Li4Ta3NbO12 in Im-3m, no. 229 | HISS | theoretical minimum direct band gap 4.315 eV
2H-WSe2, +1.5% [11-20]/[0001] shear strain | DFT-LDA | theoretical minimum direct band gap 1.489 eV [experimental value: unstrained WSe2 (P63/mmc): smallest direct gap 1.69 eV (0 K, reflectance of the A exciton)]
HfZrSi2O8 in I-4, no. 82, +2.4% biaxial strain in (001), no Poisson relaxation | HSEsol | theoretical minimum direct band gap 5.946 eV
HfTiS3Se in Cm, no. 8 | HSE06+D3(BJ) | theoretical minimum direct band gap 0.871 eV
LiCuHfBr6 in R3, no. 146, +2.25% [1-100]/[0001] shear strain | DD-PBE0 | theoretical minimum direct band gap 4.200 eV
Rb4HClBr2 in P2/m | DFT-LDA | theoretical minimum direct band gap 3.345 eV
Ba2Ag2SeTeCl2 in P4mm, no. 99 | MN12-L | theoretical minimum direct band gap 1.714 eV
AgCuCdGeS4 in I-4 | HISS+SOC | theoretical minimum direct band gap 2.002 eV
AgCd2AlTe4 in I-42m, no. 121, biaxially strained by -1.5% in the (001) plane | DFT-LDA | theoretical minimum direct band gap 0.914 eV
CdGaAsSe in R3m, on the lattice of CdGaAsS | HSE06 hybrid DFT | theoretical minimum direct band gap 1.334 eV
RbScO2 in P6_3/mmc, no. 194, at 1.5 gigapascals | BEEF-vdW | theoretical minimum direct band gap 3.995 eV
wurtzite CdS in P6_3mc, no. 186, biaxially strained by +1.5% in the (0001) plane | r2SCAN meta-GGA | theoretical minimum direct band gap 1.577 eV [experimental value: unstrained CdS (wurtzite, P63mc): band gap 2.45 eV]
FeSi-type RuSi in P2_13, no. 198, +3% [001] uniaxial strain | r2SCAN meta-GGA (remark: doubtful: the gap is so narrow that the bands may be crossed or inverted) | theoretical minimum direct band gap 0.386 eV [experimental value: unstrained RuSi (P213): band gap 0.31 eV (activated resistivity)]
SnPb4S2Te3 in Cm, no. 8 | N12-SX | theoretical minimum direct band gap 0.777 eV
MgHgZn2Te4 in P3m1, no. 156, -3% biaxial strain in (0001), no Poisson relaxation | TASK | theoretical minimum direct band gap 1.658 eV
InAl2NAs2 in Imm2, -1.5% biaxial strain in the (100) plane | HSE06 hybrid DFT | theoretical minimum direct band gap 1.025 eV | energy relative to the unstrained structure 5.373 meV atom⁻¹ | mean in-plane stress σ_∥ (positive = tensile) -2.945 GPa
Lu4Si3GeO14 in Pm, no. 6 | HSE06 hybrid DFT | theoretical minimum direct band gap 6.358 eV
ZnY2GeO6 in R-3, no. 148 | HSE06 hybrid DFT | theoretical minimum direct band gap 5.691 eV
Mg3ZnS4 in R-3m, no. 166 | PBEsol+D3(BJ) | theoretical minimum direct band gap 2.192 eV
Mg3MoAs4 in Pmn2_1, no. 31 | r2SCAN meta-GGA | theoretical minimum direct band gap 0.922 eV
MoWSe2Te2 in P-6m2, no. 187 | SOGGA | theoretical minimum direct band gap 0.690 eV
CaZn2N2 in P-3m1, no. 164 | RS-DDH | theoretical minimum direct band gap 1.622 eV [experimental value: band gap 1.98 eV (trigonal, isostructural to CaMg2N2, ceramic, 10 K, photoluminescence)]
BaSrTa2N2O4 in I4mm, no. 107 | HISS | theoretical minimum direct band gap 3.287 eV [experimental value: BaSrTa2N2O4 (alloy, Pm-3m): band gap 1.95 eV (diffuse reflectance)]
SrCa2SSe2 in Immm, no. 71, biaxially strained by -3.6% in the (001) plane | HSE06 hybrid DFT | theoretical minimum direct band gap 3.358 eV | energy relative to the unstrained structure 24.61 meV atom⁻¹ | mean in-plane stress σ_∥ (positive = tensile) -4.334 GPa
AgH4MoNS4 in I-4 | rMGGAC | theoretical minimum direct band gap 1.924 eV
Be3Mg3S5Te in P3m1, no. 156 | r²SCAN0 | theoretical minimum direct band gap 3.689 eV
2H-CuAlO2 | DD-RSH-CAM | theoretical minimum direct band gap 5.090 eV
CsAgH4N2 in Pm, no. 6 | HSE12 | theoretical minimum direct band gap 3.319 eV
MgPb3S2Se2 in Pmm2, no. 25 | HISS | theoretical minimum direct band gap 0.827 eV | harmonic mean of the directional hole effective masses 0.128 m₀
HfSn3S4Se4 in P3m1, no. 156 | DD-r²SCANH | theoretical minimum direct band gap 1.294 eV
CaAl4As4Se in R3m | evGW0@r²SCAN | theoretical minimum direct band gap 2.274 eV
BSe in R-3m, no. 166, biaxially strained by +0.8% in the (0001) plane | evGW0@r²SCAN | theoretical minimum direct band gap 4.337 eV